Simulation summary

[DFT (PBE)] Cd1 Te2 Zn1 (space group R3m), +1% strain applied along the [112̄0] axis: harmonic average of the effective mass of holes over crystal directions = 0.152 m_0, energy relative to the unstrained structure = 0.396 meV per atom, uniaxial stress (tension positive) = 0.436 GPa
[DFT (PBE)] MgSiN2 (space group R3m), +3% biaxial strain in the (0001) plane: lowest Γ-point phonon frequency excluding acoustic modes (imaginary reported as negative) = 212.8 cm-1
[r2SCAN meta-GGA] Al3O4 (space group Imma), at 1.5 GPa: cell volume per atom = 9.4 A^3/atom
[DFT (PBE)] B2 YZn (space group Pm3̄m), (111) in-plane biaxial strain of -1%: N(E) within ~0.2 eV of E_F = 1.145 states/eV per atom, mean Fermi speed = 2.960 10⁵ m/s, energy relative to the unstrained structure = 1.986 meV per atom, avg. in-plane stress (+ = tension) = -1.364 GPa
[PET-MAD-S 1.6 (machine-learned potential)] C1 N4 Ta2 W3 (space group I4/mmm): formation energy per atom = -0.38 eV per atom
[PET-OMAD-S (machine-learned potential)] WO₂ (tungsten dioxide) (space group P2₁/c): cell volume per atom = 9.9 A^3/atom [experimental value: volume = 11.09 Å³/atom (diffraction)]
[DFT (PBEsol)] Co1 Fe1 Pt2 (space group I4̄m2): Drude plasma frequency for light polarized along c = 5.274 eV, ρ × λ (directional average) = 9.136 10⁻¹⁶ Ω m², in-plane ρ_0 × λ (⊥ c) = 9.912 10⁻¹⁶ Ω m², c-axis resistivity–mean free path product = 7.899 10⁻¹⁶ Ω m²
[HSE06 hybrid DFT] Bi1 Cu1 Te2 (space group R3̄m): calculated energy gap = 0.00 eV
[PW91] rock-salt ScS (space group Fm-3m): N(E) within ~0.2 eV of E_F = 0.541 states/eV per atom, mean Fermi speed = 7.179 10⁵ m/s
[DFT (PBEsol)] ZrSiO4 (space group R-3m): calculated direct band gap = 1.492 eV
[r2SCAN meta-GGA] Cu1 Fe1 O12 V4 (space group P1̄): magnetic moment = 0.28 μB per atom
[r2SCAN0] Ga5YN6 (space group P3m1): calculated direct band gap = 3.546 eV
[DFT (PBE)] BeCdSi2P4 (space group I-4), at 16 GPa: cell volume per atom = 16.6 A^3/atom
[rigid-ion Morse (force field)] Ba2 O6 Ti1 Zr1 (space group P4/mmm), (110) in-plane biaxial strain of +1%: energy relative to the unstrained structure = 2.834 meV per atom, avg. in-plane stress (+ = tension) = 3.229 GPa
[HSEsol] C2 Sb1 Ta1, atomically thin sheet (remark: doubtful): IP = 6.64 eV
[DFT (PBE)] wurtzite indium phosphide, (0001) in-plane biaxial strain of -2%: calculated direct band gap = 0.761 eV [experimental value: InP (P63mc): band gap = 1.42 eV (nanostructure, 300 K, photoluminescence)]